DFT results

Q: What does r2SCAN meta-GGA give for BaGeB2O6 (space group R-3, #148)?
A: The density is 4.63 g/cm³, the energy above competing phases is 30 meV/atom and the cohesive energy is 6.11 eV/atom.

Task: estimate the r2SCAN meta-GGA result for K4B5N5F4 (space group Pc, #7).
Answer: volume 13.9 Å³/atom

Task: estimate the r2SCAN meta-GGA result for Zn3Au3Cs2 (space group P3m1, #156).
Answer: net moment 0.00 μB/atom

Q: What does r²SCAN+U give for MnSr2O4 (space group I4/mmm, #139)?
A: The volume is 12.8 Å³/atom.
As measured, it has a volume of 12.80 Å³/atom (diffraction).

Task: estimate the HSE06 hybrid DFT result for barylite-1O (Be2BaSi2O7).
Answer: calculated least direct gap 7.98 eV

Q: What does DD-r²SCANH with spin-orbit coupling give for AgPbOBr (space group P4/nmm)?
A: The excess of the least direct gap over the band gap by DD-r2SCANH is 0.37 eV.

Q: What does r2SCAN meta-GGA give for BiNaTeS (space group R3m, #160)?
A: The volume is 28.2 Å³/atom.

Q: What does r²SCAN+rVV10 give for Rb2N3I (space group P4/mbm, #127)?
A: The energy of formation is -0.74 eV/atom.

Q: What does r2SCAN meta-GGA give for Rb2PdO2 (space group I4/mmm)?
A: The density is 4.33 g/cm³, the energy above competing phases is 121 meV/atom and the cohesive energy is 3.25 eV/atom.

Q: What does r2SCAN meta-GGA give for HgCaLi (space group Pnma, #62)?
A: The width of the clear window above the lowest plasmon is 0.00 eV, the width of the hyperbolic range of photon energy is 0.00 eV, the chroma C* is 1, the lightness L* is 90, the redness a* is -1 and the yellowness b* is -1.

Task: estimate the HSE06 hybrid DFT result for AlLi2BS4 (space group I-4, #82).
Answer: calculated least direct gap 4.07 eV

Task: estimate the r²SCAN+rVV10 result for CdPtBa (space group F-43m, #216).
Answer: energy of formation -0.49 eV/atom

Task: estimate the r2SCAN meta-GGA result for CuLuSe2 (space group P3m1, #156).
Answer: energy of formation -1.35 eV/atom

Task: estimate the r2SCAN meta-GGA result for CaPdP (space group P63/mmc).
Answer: volume 19.9 Å³/atom

Task: estimate the r2SCAN meta-GGA result for RuLi2Si3 (space group P63/mmc, #194).
Answer: energy of formation -0.34 eV/atom

Q: What does HSE06 hybrid DFT give for SnK2I4 (space group C2/m, #12)?
A: The calculated least direct gap is 2.54 eV.

Q: What does r²SCAN, harmonic give for NaCuH3 (space group Pm-3m)?
A: The lowest optical phonon at Γ (negative if imaginary) by r2SCAN is 192 cm⁻¹, the highest phonon at Γ without the LO shift by r2SCAN is 1342 cm⁻¹, the lowest phonon among the waves that double the cell (negative if imaginary) by r2SCAN is -305 cm⁻¹, the most imaginary phonon (negative, or 0 if there is none) by r2SCAN is -305 cm⁻¹, the top of the phonon spectrum by r2SCAN is 1370 cm⁻¹ and the frequency of the octahedra's tilt (negative if imaginary) by r2SCAN is 585 cm⁻¹.

Q: What does r²SCAN+rVV10 give for Os2LaGeSi (space group P4/nmm, #129)?
A: The volume is 18.2 Å³/atom.

Q: What does anisotropic Eliashberg theory in PBEsol give for Pd2AgH2 (space group P-3m1)?
A: The superconducting temperature by anisotropic Eliashberg theory is 0.5 K.

Q: What does HSE06 hybrid DFT give for CsHS (space group P4/nmm, #129)?
A: The calculated band gap is 4.05 eV.

Task: estimate the r2SCAN meta-GGA result for PtY4Te3 (space group Pm-3m, #221).
Answer: energy of formation -1.37 eV/atom

Q: What does r²SCAN+rVV10 give for TiP2Se2S4 (space group Fdd2, #43)?
A: The density is 2.80 g/cm³, the energy above competing phases is 6 meV/atom and the cohesive energy is 3.92 eV/atom.

Q: What does r²SCAN, from the optical spectrum give for AgPd2Te3Se3 (space group R3) (wavelength: 633, thickness: 10)?
A: The plasma energy of the free electrons is 4.63 eV.

Task: estimate the linear response in PBEsol result for GaSrGe (space group P3m1, #156).
Answer: electron-phonon coupling λ 1.46
As measured, GaSrGe (alloy, P6/mmm) has an electron–phonon coupling constant of 0.53 (by McMillan's formula, McMillan formula from Tc and Debye temperature).